Calculated properties

formula; symmetry; system; functional; remark; result; lab value
BiSb3Te6; No. 8; -; rVV10; -; heat of formation -0.13 eV atom⁻¹; -
Sr4SbTe2Cl; No. 139; -; DFT-PBEsol; doubtful; "mean clamped-ion dielectric constant 6.669; isotropically averaged refractive index n(λ → ∞) 2.583"; -
ordered BeSn0.5Si0.5As2; No. 82; ε_biax = -0.8% in the (110) plane; DFT-r2SCAN; without LO-TO splitting; ω_max(Γ) 559 cm-1; -
SrTbZn2Ga2; No. 164; -; PET-OMat-S (machine-learned potential); -; "G_VRH 32.38 GPa; E_VRH 78.40 GPa; C11 118.8 GPa; C12 18.06 GPa; C13 21.82 GPa; C33 61.88 GPa"; -
ordered NaGaSe1.5Te0.5; No. 5; -; PET-OMat-S (machine-learned potential); -; volume per atom 29.3 Å^3/atom; -
ordered Al0.4In0.4Ga0.2N; No. 166; -; DFT-r2SCAN; -; "min. optical phonon freq. at Γ (imag. as negative) 88.95 cm-1; mean clamped-ion dielectric constant 6.761; isotropically averaged refractive index n(λ → ∞) 2.600; birefringence n_∥ − n_⊥ relative to the optic axis 0.064"; -
PbFCl-type LaSeF; P4/nmm; -; DFT-HSE06; -; computed bandgap 2.02 eV; band gap 2.3 eV (powder, diffuse reflectance)
hcp Mg; P63/mmc; -3.6% uniaxial strain along [11-20]; DFT-PBEsol; doubtful; total energy per atom referenced to zero strain 4.284 meV atom⁻¹; -
LiRh2In; No. 225; -; DFT-r2SCAN; -; volume per atom 14.7 Å^3/atom; -
RbCrS2; No. 160; -; DFT-PBEsol; -; min. optical phonon freq. at Γ (imag. as negative) 87.25 cm-1; -
NaTbO2; No. 141; -; LDA+U; -; computed bandgap 3.78 eV; -
Cd2HgS2Te; No. 44; ε_biax = +1.5% in the (010) plane; DFT (LDA); -; "total energy per atom referenced to zero strain 3.305 meV atom⁻¹; mean in-plane stress σ_∥ (positive = tensile) 1.286 GPa"; -
BaSnZnSb2; No. 36; -; DFT-r2SCAN; -; "a 4.757 angstrom; lattice parameter b 17.85 angstrom; lattice constant c 7.491 angstrom; mass per unit volume 5.901 g/cm^3; average distance from each atom to its closest neighbor 2.961 angstrom; shortest center-to-vertex distance in the Sn coordination polyhedron 2.977 angstrom"; -
MgPb4TeS3Se; Cm; -; DFT-HSE06; -; computed bandgap 1.16 eV; -
LiTlRuH6; No. 149; -; DFT (LDA); -; electron band mass 0.64 mₑ; -
LaPtPdIn; R3m; -; DFT (LDA); -; "DOS near E_F (about ±0.2 eV) 0.516 states/eV per atom; mean magnitude of the group velocity on the Fermi surface 5.444 10⁵ m/s"; -
ordered ZnSe0.5S0.25Te0.25; No. 6; -; LDA (VWN); doubtful; hole effective mass m_h* harmonically averaged over directions 0.326 mₑ; -
YLuV2Se8; No. 82; -; DFT-PBEsol; -; heat of formation -0.88 eV atom⁻¹; -
Bi3AsS3Te3; No. 6; -; DFT (LDA); doubtful: it includes the strain energy of another functional's geometry; heat of formation -0.23 eV atom⁻¹; -
PtSeTe; P3m1; -; r2SCAN+rVV10; -; "DOS near E_F (about ±0.2 eV) 0.302 states/eV per atom; mean magnitude of the group velocity on the Fermi surface 4.796 10⁵ m/s"; -
Zr2InS; No. 160; -; DFT-HSE06; -; computed bandgap 0.00 eV; -
ordered AlP0.5Sb0.5; No. 160; (0001)-plane biaxial strain: +2.4%, cell clamped out of plane; DFT-HSE06; -; computed lowest direct bandgap 0.920 eV; -
TaN2F4; No. 2; in the VN2F4 lattice; r2SCAN+D3(BJ); -; DOS near E_F (about ±0.2 eV) 0.064 states/eV per atom; -
SrZn2GeP; No. 107; -; SCAN; -; DOS near E_F (about ±0.2 eV) 0.180 states/eV per atom; -